Computed values

Compound  Space group  Case  Functional  Remark  Result  experiment
AlB2-type NbB2  P6/mmm, #191  yttrium dopant on a niobium site (Y_Nb), x_Y = 12.5%  DFT-HSE06  -  average DOS within approximately ±0.4 eV of the Fermi level 0.270 states/eV per atom  -
WIr  -  (110) film, thickness ≈ 8 Å, Al substituted for the outermost Ir  TASK  -  work function 3.88 eV  -
TaRuCo2  I4/mmm  (100) surface, 9.2 Å film  HISS  -  average DOS within approximately ±0.2 eV of the Fermi level 0.488 states/eV per atom  -
tetragonal CaLaYAg(110) surface  P4mm, #99  5.1 Å thick film  DFT-r2SCAN  -  work function 2.75 eV  -
CoNiSi4  Pmmn  Ru substituting for Co, 1 in 4  DFT-r2SCAN  -  energy of substitution 0.55 eV  -
triclinic Ba2PN3  P-1, #2  -  DFT-HSE06  -  calculated band-gap energy 2.93 eV  -
rhombohedral MgSc2Hf  R-3m, #166  neutral scandium-on-hafnium antisite (Sc_Hf), 36-atom supercell  DFT (LDA)  -  average DOS within approximately ±0.4 eV of the Fermi level 1.293 states/eV per atom  -
tetragonal ZrPd14Au  P4/mmm, #123  neutral oxygen interstitial (O_i), supercell size: 32 atoms, reference: pure elements  TM  doubtful: it includes the strain energy of another functional's geometry  formation enthalpy 0.14 eV  -
monoclinic LaRuSi2  P2_1/m, #11  yttrium dopant on a lanthanum site (Y_La), 1/8 substitution  DFT-r2SCAN  -  unit cell dimension a 4.530 Å; length of lattice vector b 4.101 Å; cell parameter along the c axis 8.355 Å; average nearest-neighbor distance at the 17-coordinate dopant site 3.340 Å; per-atom volume change ΔV/V_0 -0.964 %  -
monoclinic TaCrMo4C4  P2/m, #10  -  DFT-PBEsol  -  net spin moment 0.09 μB/atom  -
HMnCl3  -  indium dopant on a manganese site (In_Mn) in a sheet, 1/6 substitution  DFT-HSE06  not the ground state; doubtful  electron affinity χ 4.72 eV  -
FeB  Cmcm  -  rMS-RPBEl  -  average DOS within approximately ±0.4 eV of the Fermi level 0.627 states/eV per atom; DOS spin polarization near E_F -41.31 %; maximum local spin moment 1.442 μ_B  FeB (Pnma): ordered moment 1.1 μB (for Fe, 4 K, magnetisation)
tetragonal CdIn2SnP4  I-42m, #121  -  DFT-PBEsol  -  electron effective mass 0.04 m_0  -
trigonal Sc3In3Al2N8  P3m1, #156  neutral indium vacancy defect (Vac_In), 32-atom supercell  r2SCAN+rVV10  -  net magnetic moment of the simulation cell (spin only) 3 μ_B; maximum local spin moment 0.649 μ_B  -
In7GaSe8  Cm  sheet, 1 layer  rVV10  -  formation energy from the elements -0.41 eV atom⁻¹  -
hexagonal UIrSn(10-10) surface  P-62m, #189  6.3 Å thick film  DFT-HSE06  -  net spin moment 0.79 μB/atom  -
orthorhombic SrYCuSe3  Cmcm, #63  zinc dopant on a copper site (Zn_Cu), 1/6 substitution  DFT-r2SCAN  -  energy of substitution 0.73 eV  -
Al2O3  Pm  Cl substituting for O (site 8 of 9), 1 in 18  DFT-PBEsol  -  energy of substitution 5.05 eV  -
tetragonal ZrNbNi2Ge4  P4mm, #99  -  PBEsol+DMFT  -  largest local d moment surviving at long times in the paramagnet 0.159 μ_B; largest unscreened (instantaneous) d-shell local moment 1.735 μ_B; ratio of the quasiparticle effective mass to the band mass 1.298  -
CaMg5As4  P-3m1  In substituting for Mg (site 1 of 3), 1 in 35  DD-RSH-CAM  doubtful  calculated largest E_g near the Fermi energy 0.513 eV; calculated HOMO-LUMO energy gap ΔE_HL 0.513 eV  -
tetragonal Sr2CoPtO6  I4/m, #87  -  MACE-MPA-0 (machine-learned potential)  doubtful: it relaxed to a cell whose proportions differ from the given one's by over 8%  B_0 111 GPa  -
trigonal La2Ag2SiSn(11-20) surface  P3m1, #156  7.0 Å thick film  DFT-PBEsol  -  work function 3.84 eV  -
tetragonal Sc4TiIn5(110) surface  P4/mmm, #123  4.4 Å thick film  DFT-r2SCAN  -  average DOS within approximately ±0.2 eV of the Fermi level 0.521 states/eV per atom; DOS spin polarization near E_F 21.88 %; maximum local spin moment 1.141 μ_B  -
monoclinic ScIn2AlN4  P2/m, #10  neutral scandium-on-indium antisite (Sc_In) (site 1 of 2), supercell size: 32 atoms, reference: pure elements  DFT (LDA)  doubtful: it includes the strain energy of another functional's geometry  formation enthalpy -4.70 eV  -